Computed values

| crystal | space group | system | method | result | lab value |
|---|---|---|---|---|---|
| SnGe11Si4 | P1 | neutral Si vacancy (site 2 of 4), 32-atom cell, from the pure elements | MACE-MPA-0 (machine-learned potential) | formation energy 2.2 eV | - |
| MnV5B8 | C2 | - | r²SCAN | net magnetic moment 0.2 μB per atom | - |
| chalcopyrite zinc germanium arsenide | - | - | r²SCAN+D3(BJ)-ATM | calculated widest gap near the Fermi level 0.682 eV; calculated gap between filled and empty levels 0.682 eV | band gap = 1.15 eV |
| HfPd2Sn | - | (110) film, about 9 Å thick | rMS-RPBEl | calculated band gap 0.0 eV | - |
| (100)-oriented SrPdIn4 surface | P21/m | d_slab = 4.4 Å | HSE | calculated band gap 0.0 eV | - |
| LiAg3Lu4Te8 | P-3m1 | - | PET-MAD-S 1.6 (machine-learned potential) | elastic Debye temperature 170.0 K | - |
| InN | F-43m | - | HSE | formation energy 0.1 eV per atom | InN (P63mc): formation enthalpy = -4.2 kcal/mol (298 K) |
| (100)-oriented LiCl2 surface | P-1 | d_slab = 14.0 Å | HISS | electron affinity 3.6 eV | - |
| Y2NiZn | - | (110) film, thickness of about 10 Å, with substitution of the outermost Y by Lu | r²SCAN | density of states within about 0.2 eV of the Fermi level 0.665 states/eV per atom | - |
| (100)-oriented ordered Cd0.6Hg0.4Te surface | Imm2 | d_slab = 6.9 Å | HSE | surface energy 0.2 J/m² | - |
| Rb2GeBr2I2 | I4/mmm | - | PET-OMat-S+D3(BJ) (machine-learned potential) | elastic constant C44 2.15 GPa; Poisson's ratio (Hill average) 0.330; longitudinal speed of sound in a polycrystal 2.511 km/s; transverse speed of sound in a polycrystal 1.266 km/s; elastic Debye temperature 124.5 K | - |
| BaLa5S8 | I-4 | - | r²SCAN+D4 | density of states within about 0.4 eV of the Fermi level 0.611 states/eV per atom | - |